Task: estimate the rev-vdW-DF2 result for WTe₂ (R3m, rhombohedral) (-1.5% isotropic strain within the (0001) plane).
Answer: volume per atom 25.3 Å3/atom

Q: What does HSE give for CsLiCdO2 (C2/m)?
A: The volume per atom is 17.2 Å3/atom.

Q: What does PET-OMAD-S (machine-learned potential) give for Cs₂Na₂Mg₄SbAs₃ (I4mm, tetragonal) (-3.6% isotropic strain within the (001) plane)?
A: The volume per atom is 28.7 Å3/atom.

Task: estimate the LDA result for VMo₂B₂ (P4/mbm, tetragonal).
Answer: volume per atom 10.5 Å3/atom

Task: estimate the r2SCAN+D3(BJ) result for SiSe₂F₅ (C2/m, monoclinic).
Answer: volume per atom 15.6 Å3/atom

Q: What does LDA give for ScPtGa (P-6m2)?
A: The volume per atom is 16.2 Å3/atom.

Q: What does MS-B86bl give for Ta₃Si (Pm-3m, cubic)?
A: The volume per atom is 16.6 Å3/atom.

Q: What does optB88-vdW give for Nb₆C₂N (P312, trigonal)?
A: The volume per atom is 14.1 Å3/atom.

Task: estimate the GGA-PBEsol result for W2NbC2Si (Cm).
Answer: volume per atom 12.3 Å3/atom

Task: estimate the GGA-PBEsol result for HfTiSi₂S₈ (I-4m2, tetragonal) (-2.25% uniaxial strain parallel to [100]).
Answer: volume per atom 19.4 Å3/atom

Task: estimate the r²SCAN result for MoZn₂ (R-3m, rhombohedral).
Answer: volume per atom 14.7 Å3/atom

Task: estimate the GAM result for ZnCuAl (Ama2).
Answer: volume per atom 14.1 Å3/atom

Q: What does GGA-PBEsol give for Ta₂AlSn₃ (Fmm2, orthorhombic)?
A: The volume per atom is 21.5 Å3/atom.

Experimentally, WSi2 (I4/mmm) has a volume of 13.48 Å³/atom (diffraction).
Q: What does LDA give for hexagonal WSi₂ (P6₂22, hexagonal)?
A: The volume per atom is 13.2 Å3/atom.

Q: What does CAM-B3LYP give for Hg₂ZnSeTe₂ (Imm2, orthorhombic) (-2.4% uniaxial strain parallel to [100])?
A: The volume per atom is 30.8 Å3/atom.

Task: estimate the r2SCAN+rVV10 result for YNiAl₂ (Cmcm, orthorhombic).
Answer: volume per atom 17.6 Å3/atom